DFT results

Within mBEEF, Nb4Au (C2/m) is found to have an atomic volume of 17.3 Å3/atom.
manganese(II) orthovanadate (P-1) was studied in CHGNet 0.3.0 (machine-learned potential), where its atomic volume equals 13.8 Å3/atom. In the lab, Mn3V2O8 (Cmce) shows a volume of 11.96 Å³/atom (153 K, diffraction).